Simulation summary

Calculations on W2Mo2GeSi7 [P4mm] with r²SCAN+D3(BJ)-ATM yield a density of states within about 0.4 eV of the Fermi level of 0.096 states/eV per atom. With LDA, we obtain for ordered Ti0.25Zr0.75S0.25Se1.75 [#156] a density of states within about 0.4 eV of the Fermi level of 0.235 states/eV per atom. With PBEsol+SOC, we obtain for TiRhIr2Al8 [#123] a density of states within about 0.4 eV of the Fermi level of 0.497 states/eV per atom. Calculations on ordered WGe0.25Si1.75 [#25] with HSE06 yield a density of states within about 0.4 eV of the Fermi level of 0.072 states/eV per atom. Calculations on Sc3In2Al [#123] with r2SCAN yield a density of states within about 0.4 eV of the Fermi level of 0.774 states/eV per atom. With PBEsol, we obtain for Cu3PdNi4 [R-3m] a density of states within about 0.4 eV of the Fermi level of 1.255 states/eV per atom, a spin polarisation near the Fermi level of -36.83 %, a shear modulus (Hill average) of 79.29 GPa, a Young's modulus (Hill average) of 210.2 GPa, an elastic constant C11 of 339.4 GPa and an elastic constant C12 of 146.9 GPa. With PBEsol, we obtain for Ta3VRh4 [#139] a density of states within about 0.4 eV of the Fermi level of 0.880 states/eV per atom, a shear modulus (Hill average) of 96.03 GPa, a Young's modulus (Hill average) of 256.4 GPa, a highest zone-centre vibration of the computed cell of 235.2 cm⁻¹, an energy of mixing from VRh and TaRh in the P4/mmm structure of 11.69 meV/atom and a Poisson's ratio (Hill average) of 0.335. Calculations on La3Bi6SbAs2 [#12] (+1% biaxial strain in the (010) plane, other dimensions held) with LDA yield a density of states within about 0.4 eV of the Fermi level of 0.568 states/eV per atom. With v2-sregTM, we obtain for CdCu2O3 [#59] a density of states within about 0.4 eV of the Fermi level of 0.291 states/eV per atom. With r2SCAN, we obtain for La3SnN [Pm-3m] a density of states within about 0.4 eV of the Fermi level of 0.662 states/eV per atom and a highest zone-centre vibration of the computed cell of 306.0 cm⁻¹. Calculations on Ta3AlC2 [P63/mmc] (at 16 GPa) with TM yield a density of states within about 0.4 eV of the Fermi level of 0.151 states/eV per atom. Calculations on Sc6Bi2SbS3 [#12] (-0.8% uniaxial strain along [010]) with PBEsol yield a density of states within about 0.4 eV of the Fermi level of 0.543 states/eV per atom, an energy relative to the unstrained cell of 0.431 meV/atom and a uniaxial stress, positive in tension of -0.779 GPa. With optB86b-vdW, we obtain for FeMn4 [#87] (at 4 GPa) a density of states within about 0.4 eV of the Fermi level of 1.278 states/eV per atom and a largest spin moment on one atom of 1.184 μB. Calculations on Ta2CrMn3 [#166] with PBEsol yield a density of states within about 0.4 eV of the Fermi level of 1.248 states/eV per atom, a spin polarisation near the Fermi level of 8.41 %, a shear modulus (Hill average) of 91.20 GPa, a Young's modulus (Hill average) of 243.8 GPa, an elastic constant C11 of 379.0 GPa and an elastic constant C12 of 182.3 GPa. Calculations on ordered ScZr0.5Ti0.5Cu4 [#139] with PBEsol+SOC yield a density of states within about 0.4 eV of the Fermi level of 0.449 states/eV per atom, a largest spin moment on one atom of 0.389 μB and a largest orbital moment on one atom, in size of 0.007 μB. Calculations on YNiAl2 [#123] with LAK yield a density of states within about 0.4 eV of the Fermi level of 0.632 states/eV per atom. Calculations on Ba2CuO2Se [P4/mmm] with LDA (remark: doubtful) yield a density of states within about 0.4 eV of the Fermi level of 0.418 states/eV per atom. Calculations on Zr2AgIn [#65] with HSE06 yield a density of states within about 0.4 eV of the Fermi level of 0.645 states/eV per atom. With SOGGA, we obtain for CaMo2O5 [#59] (on the lattice of CaV2O5) a density of states within about 0.4 eV of the Fermi level of 0.556 states/eV per atom. Calculations on Hf2NbTe6 [#162] with vdW-DF-cx yield a density of states within about 0.4 eV of the Fermi level of 0.532 states/eV per atom, a highest zone-centre vibration of the computed cell of 203.4 cm⁻¹ and an energy of mixing from HfTe2 and NbTe2 in the P-3m1 structure of 23.68 meV/atom. Calculations on ordered TiS0.4Se1.2Te0.4 [#156] (+2% biaxial strain in the (0001) plane, other dimensions held) with r²SCAN+rVV10 yield a density of states within about 0.4 eV of the Fermi level of 0.399 states/eV per atom, an energy relative to the unstrained cell of 7.387 meV/atom and a mean in-plane stress, positive in tension of 2.515 GPa. With HISS, we obtain for Y3ZrTi2N6 [C2/m] a density of states within about 0.4 eV of the Fermi level of 0.238 states/eV per atom and a highest zone-centre vibration of the computed cell of 628.9 cm⁻¹. Calculations on YCoGe [#129] with HSE06 yield a density of states within about 0.4 eV of the Fermi level of 0.306 states/eV per atom and a highest zone-centre vibration of the computed cell of 265.9 cm⁻¹. Calculations on Mg2CdSc6Ga3 [#65] with LDA yield a density of states within about 0.4 eV of the Fermi level of 0.764 states/eV per atom. With optB86b-vdW, we obtain for V2TiMoS8 [#25] a density of states within about 0.4 eV of the Fermi level of 0.526 states/eV per atom, a spin polarisation near the Fermi level of 15.17 % and a largest spin moment on one atom of 0.766 μB. Calculations on ScCo2CSi [Fmm2] with BEEF-vdW yield a density of states within about 0.4 eV of the Fermi level of 0.573 states/eV per atom. With PBEsol, we obtain for CsCl-type FeAl a density of states within about 0.4 eV of the Fermi level of 1.167 states/eV per atom, a spin polarisation near the Fermi level of -58.91 % and a largest spin moment on one atom of 0.722 μB. When it is measured, the ordered moment is 0 μB (for Fe). Calculations on Ca3Pb6BiSb2 [#12] with HSE06 yield a density of states within about 0.4 eV of the Fermi level of 0.447 states/eV per atom. With LDA, we obtain for MgCdSc8Zr2 [I4/mmm] (-0.8% biaxial strain in the (110) plane) a density of states within about 0.4 eV of the Fermi level of 1.454 states/eV per atom. With rMS-RPBEl, we obtain for SrNi2Al9 [#191] a density of states within about 0.4 eV of the Fermi level of 0.351 states/eV per atom. With PBEsol+SOC, we obtain for CoNiGa2 [P4/mmm] a density of states within about 0.4 eV of the Fermi level of 0.570 states/eV per atom, a largest spin moment on one atom of 0.613 μB and a largest orbital moment on one atom, in size of 0.031 μB. With BEEF-vdW, we obtain for Sn [#69] a density of states within about 0.4 eV of the Fermi level of 0.578 states/eV per atom, a highest zone-centre vibration of the computed cell of 70.00 cm⁻¹, a Drude plasma energy (mean over directions) of 10.51 eV and a resistivity times mean free path, ρλ (mean over directions) of 6.494 10⁻¹⁶ Ω m².